Simulation summary

Calculations on CdZnTe2 (P-4m2) (-2% biaxial strain in the (001) plane) with DFT-PBE (remark: without LO-TO splitting) yield a top zone-centre optical mode of 169 cm-1.

With DFT-PBE, we obtain for a 2D sheet of HfBiCl (+3% biaxial strain in its plane) a calculated energy band gap of 0.00 eV.

With AM05, we obtain for orthorhombic TiNiSi (Pnma) a volume of 12.8 A^3/atom. In experiments on TiNiSi (Pnma), the volume is 13.19 Å³/atom (diffraction).

With rVV10, we obtain for molybdomenite (PbSeO3) a lattice parameter along the a axis of 4.535 angstrom, a b-axis lattice constant of 5.611 angstrom, a cell length c of 6.698 angstrom, a crystal density of 6.800 g/cm^3, an average nearest-neighbour interatomic distance of 1.905 angstrom and an angle between the a and c axes of the conventional cell of 106.7 deg. Measurements on it find a = 4.544, b = 5.514, c = 6.634 Å (single crystal, single-crystal X-ray diffraction, on the paper's own axes) and a density of 7 g/cm³ (monoclinic, 298 K).

With PBE+D3, we obtain for InAlAsN (Pmm2, #25) a DOS within ~0.2 eV of EF of 0.271 states/eV per atom and an average vF of 7.246 10⁵ m/s.

Calculations on CdZn2S3 (P3m1, #156) (-2.4% biaxial strain in the (0001) plane) with GW (G0W0@PBEsol) yield a calculated minimum direct band gap of 2.146 eV.

With r2SCAN+rVV10, we obtain for 1T-TaSe2 a DOS within ~0.2 eV of EF of 0.519 states/eV per atom and an average vF of 5.197 10⁵ m/s.

With LDA+U, we obtain for Cd4MnS5 (R3m, #160) a max. atomic spin moment ms of 4.465 Bohr magnetons.

With DFT-PBE, we obtain for Ti6GaBSb (P-6, #174) (-1% uniaxial strain along [0001]) a volume of 16.0 A^3/atom.

Calculations on CrVO4-type PVO4 with DFT-PBE (remark: not the ground state) yield a lattice parameter along the a axis of 5.260 angstrom, a b-axis lattice constant of 7.893 angstrom, a cell length c of 6.424 angstrom, a crystal density of 3.634 g/cm^3, an average nearest-neighbour interatomic distance of 1.615 angstrom and a minimum first-shell distance around V of 1.931 angstrom. Measurements on it find a = 5.232, b = 7.774, c = 6.285 Å (diffraction, on the paper's own axes).

With DFT (r2SCAN), we obtain for InGa2PAs2 (P3m1, #156) a calculated minimum direct band gap of 0.439 eV.

With MACE-MPA-0+D3(BJ) (machine-learned potential), we obtain for BiSb3Se4Te2 (Pm, #6) a volume of 28.5 A^3/atom.

Calculations on CdHgSeTe (Pmm2, #25) (-3% biaxial strain in the (001) plane, other dimensions held) with r2SCAN+rVV10 yield a strain energy per atom of 19.75 meV per atom and an average of the two in-plane principal stresses (tension taken as positive) of -3.500 GPa.

Calculations on a 2D sheet of SnSb2Te4 (+3% biaxial strain in its plane) with HSE06@PBE yield an electron affinity of 4.57 eV.

Calculations on RuPt3Ni4Si8 (Pm, #6) with DFT-PBEsol yield a DOS within ~0.4 eV of EF of 0.296 states/eV per atom.

With RPBE, we obtain for a 2D sheet of Sb2Se3 a calculated energy band gap of 0.81 eV.

Calculations on AgSn8Sb (C222, #21) with DFT (LDA) (remark: doubtful: it includes the strain energy of another functional's geometry) yield a formation enthalpy of 0.05 eV per atom.

Calculations on Cu6TeSe5 (P3m1) with PET-MAD-S 1.6 (machine-learned potential) (remark: without LO-TO splitting) yield a top zone-centre optical mode of 246 cm-1.

Calculations on a sheet of BiAsSe2Te with DFT-PBE (remark: doubtful) yield an electron affinity of 4.96 eV.

With rev-vdW-DF2, we obtain for HfMoNbSe6 (P3m1, #156) a DOS within ~0.2 eV of EF of 0.452 states/eV per atom.

Calculations on MgO (P42/mnm) with DFT (LDA) yield a volume of 12.3 A^3/atom. Experimentally, MgO (Fm-3m) has a volume of 9.35 Å³/atom (300 K, diffraction).

Calculations on Hf3As2S3 (P-62m, #189) with DFT-PBEsol yield a DOS within ~0.2 eV of EF of 0.167 states/eV per atom.

With DFT-PBE, we obtain for full-Heusler TiFe2Sn a volume of 13.7 A^3/atom. As measured, it has a volume of 14.01 Å³/atom (diffraction).

Calculations on NaTaSeS (P-6m2, #187) with PET-OMAD-S+D3(BJ) (machine-learned potential) (remark: without LO-TO splitting) yield a top zone-centre optical mode of 378 cm-1.

Calculations on CoPd3Cu2Sn6 (P-3m1, #164) with AM05 (remark: doubtful: the average over energy may be far from the value at the Fermi level itself, and can even change the other way) yield a DOS within ~0.4 eV of EF of 0.503 states/eV per atom.

With DFT (LDA), we obtain for KLaSn2O6 (P4/mmm, #123) (+1.5% biaxial strain in the (110) plane) a lattice parameter along the a axis of 4.016 angstrom, a cell length c of 8.226 angstrom, a crystal density of 6.404 g/cm^3, an average nearest-neighbour interatomic distance of 2.177 angstrom, a minimum first-shell distance around K of 2.802 angstrom and a maximum first-shell bond length around potassium of 3.082 angstrom.

Calculations on Ag2CdGeSe4 (I-42m, #121) with DFT (r2SCAN) yield a lowest optical-branch frequency at the BZ center (negative for an imaginary mode) of 26.07 cm-1.

With PET-OMat-S (machine-learned potential), we obtain for Fe3TlTe3 (P63/m, #176) (-1% uniaxial strain along [0001]) a strain energy per atom of 0.374 meV per atom and a uniaxial stress (+ tensile, − compressive) of -0.488 GPa.

Calculations on Ta2NbSi6 (C222, #21) (+1.2% uniaxial strain along [010]) with PET-MAD-S 1.6 (machine-learned potential) yield a volume of 14.4 A^3/atom.

With SevenNet-l3i5 (machine-learned potential), we obtain for SnGeO4 (Cmmm, #65) (remark: without LO-TO splitting) a top zone-centre optical mode of 751 cm-1.

With DFT-PBEsol, we obtain for TaCr4C5 (R-3m, #166) a DOS within ~0.2 eV of EF of 0.811 states/eV per atom.

Calculations on spinel MgIn2O4 (at 5 GPa) with MACE-MPA-0 (machine-learned potential) yield a volume of 12.7 A^3/atom.